Computed values

Within DFT-PBE, K2NaScF6 (P4/mmm, No. 123) (P4/mmm order with 67% unlike pairs) is found to have a volume of 16.1 Å³/atom. Experiment gives K2NaScF6 (Fm-3m) a volume of 15.20 Å³/atom (diffraction).
Sr2LaNbO6 (I4/m, No. 87) was studied in DFT-PBEsol, where its mean electron effective mass equals 0.84 m_e.
Sr3CoFe2O6 (P4/mmm) was studied in DFT-HSE06, where its largest spin moment on one atom equals 3.269 μB.
LiMgH2 (P4/mmm) was studied in DFT-r2SCAN, where its density of states within about 0.2 eV of the Fermi level equals 0.199 states/eV per atom and its mean Fermi velocity equals 6.686 10⁵ m/s.
Cd2Zn3S3Se2 (R3m) (-0.8% biaxial strain in the (0001) plane) was studied in WC, where its theoretical smallest direct gap equals 1.343 eV.
Within DFT (LDA), Na5LiSe6 (P-62m) is found to have a theoretical band gap of 0.00 eV.
BaTeF6 (Fdd2, No. 43) (+2% uniaxial strain along [010]) was studied in DFT-r2SCAN, where its lattice constant a equals 15.04 Å, its lattice constant b equals 15.51 Å, its lattice constant c equals 8.848 Å, its density equals 4.879 g/cm³, its mean distance to the nearest neighbour equals 2.125 Å and its shortest distance from Ba to its first shell of neighbours equals 2.614 Å. Experimentally, BaTeF6 (Fdd2) has a = 15.059, b = 15.206, c = 9.005 Å (diffraction, on the paper's own axes).
Within DFT-PBEsol, SnTiO3 (Amm2, No. 38) is found to have a volume of 12.4 Å³/atom.
Within optB88-vdW, wurtzite SnC (+1.5% biaxial strain in the (0001) plane, other dimensions held) is found to have a theoretical smallest direct gap of 0.477 eV.
Within DFT-PBE, B2 MgAg (Pm-3m, No. 221) (+1.5% biaxial strain in the (001) plane) is found to have a lowest optical phonon at the zone centre (negative if imaginary) of 189.0 cm⁻¹.
Within r2SCAN+rVV10, Ga6N5As (R32, No. 155) is found to have a formation energy of -0.11 eV/atom.
B27 TiSi (+0.8% uniaxial strain along [010]) was studied in DFT-PBEsol, where its volume equals 14.6 Å³/atom.
In2Ga2P3As (Pmm2, No. 25) (-1% uniaxial strain along [100]) was studied in PBE+D3, where its theoretical band gap equals 0.61 eV.
Within DFT-PBE, GeSi2 (P-3m1, No. 164) is found to have a lattice constant a of 3.937 Å, a lattice constant c of 9.633 Å, a density of 3.308 g/cm³ and a mean distance to the nearest neighbour of 2.384 Å.
Cu4Al3 (C2/m, No. 12) was studied in DFT-r2SCAN, where its density of states within about 0.2 eV of the Fermi level equals 0.229 states/eV per atom.
Within MACE-MPA-0 (machine-learned potential), Au4PbSnP4 (Amm2, No. 38) (-2.25% biaxial strain in the (001) plane) is found to have a volume of 20.8 Å³/atom.